Computed values

InPdY (P6̄2m) by LDA -> density of states within about 0.4 eV of the Fermi level 0.600 states/eV per atom
Al3NiPt4 (I4/mmm) by HSE06 -> computed band gap 0.00 eV
rock-salt CdO, -2.25% (110) biaxial strain by rev-vdW-DF2 (remark: without LO-TO splitting) -> highest zone-center phonon frequency 319 cm⁻¹ [experimental value: unstrained CdO (rocksalt, Fm-3m): highest zone-centre phonon = 262 cm⁻¹ (infrared measurements)]
Sr2CuZnO4 (P4/mmm), +1% biaxial strain in the (001) plane by r²SCAN -> lattice constant a 3.814 Å, lattice constant c 8.845 Å, density 4.750 g/cm³, mean distance to the nearest neighbour 2.012 Å, shortest distance from Zn to its first shell of neighbours 1.751 Å, longest distance from Zn to its first shell of neighbours 1.751 Å
GaIn₂Sb₃ (Cmc2₁) by r²SCAN (remark: without LO-TO splitting) -> highest zone-center phonon frequency 209 cm⁻¹
Ca3Y2LuRh6 (Cmmm) by HSE06 -> volume 19.7 Å³ per atom
CaO (P6₃mc) by rigid-ion Morse (force field) -> volume 18.5 Å³ per atom [experimental value: CaO (Fm-3m): volume = 13.95 Å³/atom (298 K, diffraction)]
ordered ZnS₀.₆Te₀.₄ (C2), +3% [010] uniaxial strain, lateral dimensions fixed by HSE06 -> lowest optical phonon at the zone centre (negative if imaginary) 75.33 cm⁻¹
InCuS₂ (P3m1) by sX-LDA -> computed band gap 0.00 eV [experimental value: InCuS2 (tetragonal, I-42d): band gap = 1.5 eV (direct)]
NiAs-type MgSe (P63/mmc), +2% biaxial strain in the (0001) plane by PBEsol on HSE06 bands with spin–orbit coupling -> electron mobility at 300 K (mean over directions) 380.9 cm²/(V s), electron mobility at 300 K (in the strained plane, on average) 403.6 cm²/(V s), electron mobility at 300 K (normal to the strained plane) 335.3 cm²/(V s), hole mobility at 300 K (mean over directions) 30.35 cm²/(V s), hole mobility at 300 K (in the strained plane, on average) 14.30 cm²/(V s), hole mobility at 300 K (normal to the strained plane) 62.45 cm²/(V s)
AlGaNAs (P4̄m2), at the lattice parameters of GaAlNP by optB88-vdW -> density of states within about 0.2 eV of the Fermi level 0.122 states/eV per atom
Mg4ZnO5 (I4/m), +1% biaxial strain in the (100) plane by vdW-DF3-opt2 -> computed band gap 3.32 eV
ZnTl₂F₄ (I4/mmm) by rev-vdW-DF2 -> volume 17.0 Å³ per atom
In2GeTe4 (C2/m) by MACE-MPA-0 (machine-learned potential) -> lowest optical phonon at the zone centre (negative if imaginary) 22.46 cm⁻¹
Y₃AsTe₂ (P3̄m1) by PET-OMat-S (machine-learned potential) -> lowest optical phonon at the zone centre (negative if imaginary) 80.56 cm⁻¹
PtTeF₂ (P2₁/m) by r2SCAN+rVV10 -> mean electron effective mass 0.43 electron masses
ordered Sn₀.₅Ge₀.₅O₂ (Pmmm) by r2SCAN+D3(BJ)-ATM -> volume 10.7 Å³ per atom
GaAl4Sb5 (Cm) by r²SCAN -> mean electron effective mass 0.22 electron masses
AlNi₂Pt₂Co₄Si₃ (Fmm2) by r²SCAN -> transverse speed of sound in a polycrystal 2.690 km/s, elastic Debye temperature 382.1 K
SnMoO4 (I41md) by r²SCAN (remark: not the ground state) -> lattice constant a 6.639 Å, lattice constant c 6.411 Å, density 6.550 g/cm³, mean distance to the nearest neighbour 2.023 Å, mean distance from Sn to its 6 nearest neighbours 2.063 Å
Ni₂Ge (P6₃/mmc), -2% (0001) biaxial strain by LDA (remark: without LO-TO splitting) -> highest zone-center phonon frequency 341 cm⁻¹
GaAlIn₂NSb₃ (Pmm2) by PBEsol -> volume 25.9 Å³ per atom
Ga₅InN₃As₃ (P3m1) by PBEsol -> density of states within about 0.4 eV of the Fermi level 0.189 states/eV per atom
CoAuS₂ (R3̄m) by TASK -> hole mass (harmonic mean over directions) 0.855 m_e
Y₂BaSe₃ (P3̄m1) by MACE-MPA-0 (machine-learned potential) -> lowest optical phonon at the zone centre (negative if imaginary) 73.54 cm⁻¹
Bi₂Ca₂Ba (P3̄m1) by PBEsol -> hole mass (harmonic mean over directions) 0.317 m_e, shear modulus (Hill average) 15.99 GPa, Young's modulus (Hill average) 40.61 GPa, elastic constant C11 51.12 GPa, elastic constant C12 23.17 GPa
CuAgAuPd (I4̄m2) by PET-OMat-S (machine-learned potential) -> lowest optical phonon at the zone centre (negative if imaginary) 102.8 cm⁻¹
Sc₂Se₃ (Pnma) by r²SCAN -> volume 21.6 Å³ per atom
Zn₃S₂Te (I4̄m2) by PET-OMat-S (machine-learned potential) -> bulk modulus 57 GPa
SnCu₄ (I4/m), -1.6% (001) biaxial strain by PET-MAD-S 1.6 (machine-learned potential) -> volume 13.4 Å³ per atom
CuAlF6 (R-3) by PBEsol -> elastic constant C44 75.19 GPa, largest spin moment on one atom 1.149 μB, Poisson's ratio (Hill average) 0.118, longitudinal speed of sound in a polycrystal 5.483 km/s, transverse speed of sound in a polycrystal 3.609 km/s, elastic Debye temperature 531.6 K
NaH (Fm-3m) by PET-OMAD-S (machine-learned potential) -> volume 13.8 Å³ per atom [experimental value: volume = 14.53 Å³/atom (diffraction)]